Computed values

With r2SCAN+rVV10, we obtain for NaIrSe2 (No. 166) a mean atomic volume of 20.1 Å³/atom.
Calculations on CuZr3N (No. 47) with PBEsol yield a mean atomic volume of 16.7 Å³/atom.
Calculations on 1T-PtS2 (P-3m1) (at 6 GPa) with SCAN+rVV10 yield a mean atomic volume of 16.3 Å³/atom. Measurements on PtS2 (P-3m1) at ambient pressure find a volume of 18.26 Å³/atom (diffraction).
Calculations on AuGaSe2 (No. 115) with rev-vdW-DF2 yield a mean atomic volume of 25.5 Å³/atom.
Calculations on spinel cadmium indate (No. 227) ((110) in-plane biaxial strain of +1%) with r2SCAN yield a mean atomic volume of 14.1 Å³/atom. In the lab, unstrained CdIn2O4 (Fd-3m) shows a volume of 13.75 Å³/atom (diffraction).
With MACE-MPA-0 (machine-learned potential), we obtain for HfZr2TiN4 (No. 65) a mean atomic volume of 11.5 Å³/atom.
Calculations on Cs2YbCl4 (No. 139) ((001) in-plane biaxial strain of -0.75%) with PBEsol (remark: doubtful) yield a mean atomic volume of 33.3 Å³/atom.
Calculations on CaCu2As2 (No. 164) with r2SCAN yield a mean atomic volume of 19.1 Å³/atom.
With rev-vdW-DF2, we obtain for Cd6Se2Te3S (C2) a mean atomic volume of 26.0 Å³/atom.
Calculations on L12 AlCu3 with rVV10 yield a mean atomic volume of 12.7 Å³/atom.
Calculations on Cu3Ni2 (C2/m) with SevenNet-l3i5 (machine-learned potential) yield a mean atomic volume of 11.2 Å³/atom.
Calculations on BaAuZn3 (I4mm) with HSE06 (remark: doubtful: it relaxed to a cell whose proportions differ from the given one's by over 8%) yield a mean atomic volume of 23.1 Å³/atom.
Calculations on HfZrZnIn (No. 139) (at 15 GPa) with r2SCAN yield a mean atomic volume of 17.7 Å³/atom.
With PBEsol, we obtain for Fe2NiPb (No. 216) a mean atomic volume of 13.8 Å³/atom.
With SCAN+rVV10, we obtain for yttrium orthoaluminate (No. 74) (-3% [100] uniaxial strain) a mean atomic volume of 9.8 Å³/atom. As measured, unstrained YAlO3 (P63/mmc) has a volume of 12.34 Å³/atom (diffraction).
With HSE06, we obtain for TiW2Nb3C3 (No. 146) a mean atomic volume of 13.1 Å³/atom.
With LDA, we obtain for Cs2GeCl4Br2 (I4/mmm) a mean atomic volume of 28.3 Å³/atom.
With LDA, we obtain for Al4Te3SeAt4 (No. 1) (at 2 GPa) a mean atomic volume of 31.4 Å³/atom.
Calculations on silica (No. 72) (at 6 GPa) with r2SCAN+D3(BJ) yield a mean atomic volume of 10.8 Å³/atom. When SiO2 (P3221) at ambient pressure is measured, the volume is 12.56 Å³/atom (298 K, diffraction).
Calculations on RbSc2Cl7 (No. 65) ((001) in-plane biaxial strain of +3%) with r2SCAN+D3(BJ) yield a mean atomic volume of 27.4 Å³/atom.
With r2SCAN, we obtain for Mg2TiAl (F222) a mean atomic volume of 19.2 Å³/atom.
Calculations on RbCdInF6 (P312) with r2SCAN+D3(BJ)-ATM yield a mean atomic volume of 18.9 Å³/atom.
Calculations on RbLi2Bi (No. 160) with WC yield a mean atomic volume of 33.9 Å³/atom.
Calculations on MgZnTh2N4 (Pmm2) with PET-OMat-S+D3(BJ) (machine-learned potential) yield a mean atomic volume of 15.5 Å³/atom.
Calculations on BaTiAs2 (No. 194) ((0001) in-plane biaxial strain of +2.4%) with TM yield a mean atomic volume of 24.6 Å³/atom.
Calculations on CdPd2Cu (No. 225) with r2SCAN yield a mean atomic volume of 15.1 Å³/atom.
Calculations on TaV3 (No. 225) with HSE06 yield a mean atomic volume of 14.4 Å³/atom.
With r2SCAN, we obtain for beta-tin a mean atomic volume of 27.6 Å³/atom. Experimentally, it has a volume of 27.05 Å³/atom (diffraction).
Calculations on barium trisulfide (No. 113) ((001) in-plane biaxial strain of +0.5%) with LDA yield a mean atomic volume of 23.1 Å³/atom. In experiments on unstrained BaS3 (P21212), the volume is 24.16 Å³/atom (diffraction).
With HSE06, we obtain for Pt3Ni2Au (No. 123) (at 5 GPa) (remark: doubtful) a mean atomic volume of 14.1 Å³/atom.
Calculations on ScTa2Zn6 (No. 191) with PBEsol yield a mean atomic volume of 15.3 Å³/atom.
With SevenNet-l3i5 (machine-learned potential), we obtain for VCrO2 (R-3m) (remark: not the ground state; doubtful: it relaxed to a cell whose proportions differ from the given one's by over 8%) a mean atomic volume of 11.8 Å³/atom.